First-principles data

Calculations on an ultrathin sheet of ordered SnSe0.5Te0.5 with HSE06 yield a calculated smallest direct gap of 0.923 eV. With rev-vdW-DF2, we obtain for Ba2CuAg3O4 in C2/m, #12 (-1.2% isotropic strain within the (001) plane) a calculated smallest direct gap of 1.736 eV. Calculations on Pb2CdS3 in I4/mmm, #139 ((110)-plane biaxial strain: +1.5%, cell clamped out of plane) with HSE06 yield a calculated smallest direct gap of 1.622 eV, an energy relative to the unstrained cell of 3.541 meV/atom and a mean in-plane stress, positive in tension of 1.414 GPa. With HSE06, we obtain for GaAl4BP6 in Cm, #8 (uniaxial [010] strain of +3%, laterally clamped) a calculated smallest direct gap of 1.832 eV and a hole mass (harmonic mean over directions) of 0.373 m_e. Calculations on Al4C2SSe in I-4 with HSE06 yield a calculated smallest direct gap of 2.295 eV and a hole mass (harmonic mean over directions) of 0.449 m_e. With r2SCAN0+SOC, we obtain for Cd4MgHgSe4Te2 in Pmm2, #25 (under 1.5 GPa) a calculated smallest direct gap of 1.922 eV. With WC, we obtain for Pb2Cd3Se3Te2 in R3m, #160 (in the Hg2Cd3Se3Te2 lattice) a calculated smallest direct gap of 1.097 eV. Calculations on pyrochlore In2Si2O7 with GLLB-SC yield a calculated smallest direct gap of 4.618 eV. With SCAN, we obtain for Ba2In2O5 in Ima2, #46 a calculated smallest direct gap of 1.312 eV. Experimentally, it has an optical gap of 2.94 eV (at an unstated temperature, by diffuse reflectance spectroscopy, on a polycrystal). Calculations on Ca4Bi4O8IBr3 in Cm, #8 (-0.5% isotropic strain within the (010) plane) with HSE06 yield a calculated smallest direct gap of 4.402 eV. Calculations on Rb2InAsBr6 in R-3 with HSE06 yield a calculated smallest direct gap of 1.107 eV and a hole mass (harmonic mean over directions) of 0.110 m_e. With LDA, we obtain for CaZnPH in P63mc a calculated smallest direct gap of 1.889 eV. With HSE06, we obtain for YSc4GaN6 in P2/m, #10 a calculated smallest direct gap of 1.346 eV. With GW (G0W0@HSE06), we obtain for KNaZnCdSbAs in P3m1, #156 a calculated smallest direct gap of 0.975 eV and a median energy of the optical transitions of 3.769 eV. With r2SCANh, we obtain for CaAg2S4 in I41/a, #88 a calculated smallest direct gap of 0.483 eV. With HSE12, we obtain for Rb2AsSiH in P21/m, #11 a calculated smallest direct gap of 1.389 eV. Calculations on LaSb2O4Cl in P4/mmm, #123 with MGGAC yield a calculated smallest direct gap of 2.008 eV. With PBEsol0, we obtain for Rb2SBr4 in I4/mmm, #139 (shear strain of +3% between the [100] and [001] directions) a calculated smallest direct gap of 3.875 eV. With evGW0@PBEsol, we obtain for Tl5Br4I in C2/m (+3% biaxial strain in the (001) plane, other dimensions held) a calculated smallest direct gap of 3.519 eV. With PBEsol, we obtain for NbV3O10 in P1, #1 (under 3 GPa) a calculated smallest direct gap of 1.278 eV. Calculations on CuCoSnS4 in Imma, #74 with BEEF-vdW yield a calculated smallest direct gap of 0.672 eV. Calculations on Cs2GeCl2At2 in I4/mmm with AM05 yield a calculated smallest direct gap of 1.575 eV. With M08-HX, we obtain for ZnNbVO6 in Cm, #8 (-2% [100] uniaxial strain) a calculated smallest direct gap of 7.433 eV. Calculations on Bi2SO6 in Cmce, #64 with r²SCAN yield a calculated smallest direct gap of 1.636 eV. With HSE06, we obtain for Zn2GeSiN4 in I-42m, #121 a calculated smallest direct gap of 3.303 eV. With B1WC, we obtain for PbCu2SiTe4 in I222, #23 (in the BaCu2SiTe4 lattice) a calculated smallest direct gap of 1.263 eV and a median energy of the optical transitions of 3.832 eV. With r2SCAN0, we obtain for Na4UO5 in I4/m, #87 a calculated smallest direct gap of 5.121 eV. Calculations on Al7As4Sb3 in R3, #146 with DD-RSH-CAM yield a calculated smallest direct gap of 2.417 eV. With HSE06, we obtain for ScBiO4 in Cmmm, #65 (+1% isotropic strain within the (010) plane) a calculated smallest direct gap of 1.682 eV, a median energy of the optical transitions of 8.362 eV, an energy relative to the unstrained cell of 3.412 meV/atom and a mean in-plane stress, positive in tension of 4.618 GPa. With M08-SO, we obtain for ZrTi2Pt3Si3 in P3m1, #156 (+1% isotropic strain within the (0001) plane) a calculated smallest direct gap of 4.245 eV. Calculations on NaAgC2 in P42/mmc, #131 with DD-PBE0 yield a calculated smallest direct gap of 3.905 eV. Calculations on Li2CdSiTe4 in I-42m with HSE06 yield a calculated smallest direct gap of 2.118 eV.